DFT results

At the HSE06 level, Ca1 O3 Pt1 (#182) shows a theoretical direct band gap of 4.143 eV.
According to LDA, Br1 Cl3 Cs2 Ge1 (#107) (in the Cs2SnCl3Br lattice) has a theoretical direct band gap of 1.813 eV.
At the r2SCAN0 level, Ge3Si (Pmma) shows a theoretical direct band gap of 1.829 eV.
At the r²SCAN level, Mg1 Se2 Te3 Zn4 (#160) shows a theoretical direct band gap of 1.152 eV.
At the HSE06 level, Cd2PtO4 (Cmmm) (on the lattice of Ca2PtO4) (remark: doubtful) shows a theoretical direct band gap of 1.730 eV.
According to r2SCAN+D4+SOC, C2H12In2N2 (#14) has a theoretical direct band gap of 4.465 eV.
At the HSE06 level, Ba1 N1 O2 Ta1 (#74) shows a theoretical direct band gap of 1.382 eV and a hole effective mass mh* harmonically averaged over directions of 0.348 mₑ.
According to HSE06, Al2SbP (I-42d) has a theoretical direct band gap of 1.353 eV and a median optical excitation energy of 4.990 eV.
When CuGaO2 (Pna21) is measured, the optical gap is 1.47 eV (at an unstated temperature, by diffuse reflectance, on a powder). At the PBE0 level, delafossite copper gallium oxide shows a theoretical direct band gap of 4.541 eV.
According to r²SCAN, Ca1 Ge2 O8 Pb3 (#5) (-1% strain applied along the [010] axis) has a theoretical direct band gap of 3.429 eV.
At the HSEsol level, Sc3AlTe6 (R-3) shows a theoretical direct band gap of 1.505 eV.
At the GW (G₀W₀@r2SCAN) level, C8H7BrO2Ru (#2) (under an applied pressure of 4 GPa) shows a theoretical direct band gap of 4.583 eV.
At the TM level, C3H6N6O5 (P21/c) (at 6 GPa) shows a theoretical direct band gap of 1.900 eV.
At the HSE06 level, B2 K4 Li1 Na1 P4 (#8) (under an applied pressure of 1 GPa) shows a theoretical direct band gap of 2.679 eV and a median optical excitation energy of 5.144 eV.
According to HLE16, C16H11N3 (#2) (under an applied pressure of 2 GPa) has a theoretical direct band gap of 1.932 eV.
According to rev-vdW-DF2, C2ClNO (P-1) has a theoretical direct band gap of 3.179 eV.
At the HSE06+D3 level, SiCl4 (silicon tetrachloride) (#217) shows a theoretical direct band gap of 7.676 eV and a hole effective mass mh* harmonically averaged over directions of 2.730 mₑ.
At the SCAN level, ordered SrTe0.75S0.25 (#221) shows a theoretical direct band gap of 2.259 eV.
At the HSE06 level, F3 O3 Rb3 Te1 (#146) shows a theoretical direct band gap of 4.609 eV.
At the MGGAC level, K1 P2 Pb2 Rb1 (#156) shows a theoretical direct band gap of 1.145 eV.
According to PBEsol, ordered Mg0.5Cd0.5Se (#8) has a theoretical direct band gap of 1.403 eV.
According to PBEsol, Sc2Se2Te (Immm) (-1% biaxial strain in the (001) plane) has a theoretical direct band gap of 1.044 eV.
At the HSE06 level, Ga2 N4 Sn1 Zn1 (#6) shows a theoretical direct band gap of 1.540 eV and a hole effective mass mh* harmonically averaged over directions of 0.486 mₑ.
At the TASK level, Cl6 Hg1 K1 Tl1 (#149) shows a theoretical direct band gap of 3.057 eV.
According to HSE12, Bi1 Mg2 P2 Pb2 Sb1 Sr2 (#8) has a theoretical direct band gap of 1.080 eV.
In the lab, unstrained ZnGa2Se4 (defective stannite, I-42m) shows a band gap of 2.32 eV (single crystal, 298 K, optical absorption). According to r2SCAN0, ZnGa2Se4 (zinc gallium selenide) (#227) (-4.5% [110] uniaxial strain, lateral dimensions fixed) has a theoretical direct band gap of 2.279 eV.
According to TPSSh, Bi1 Cs2 I6 In1 (#225) (-1.5% (111) biaxial strain) has a theoretical direct band gap of 0.905 eV.
According to HSE06, ordered Cd0.2Zn0.8O (#139) (+2% (001) biaxial strain) has a theoretical direct band gap of 2.902 eV.
At the GW (G₀W₀@r2SCAN) level, F1 Se2 (#12) shows a theoretical direct band gap of 1.266 eV.
At the PBEsol level, PbGe3O8 (C2/m) (on the lattice of SnGe3O8) shows a theoretical direct band gap of 0.763 eV.
According to r2SCAN+D3(BJ), SeS (selenium monosulfide) (#1) (+1% (001) biaxial strain) (remark: doubtful: it relaxed to a cell whose proportions differ from the given one's by over 8%) has a theoretical direct band gap of 1.994 eV.
According to r²SCAN, Mg2GeSiP4 (I-4) has a theoretical direct band gap of 1.733 eV.